Calculated properties

When MoW (Amm2, orthorhombic) is calculated with GGA-PBEsol, the volume is 16 Å³ per atom. In the lab, NbN (P63/mmc) shows a volume of 10.55 Å³/atom (diffraction). We ran GGA-PBE on anti-NiAs-type NbN and found that its volume is 11 Å³ per atom.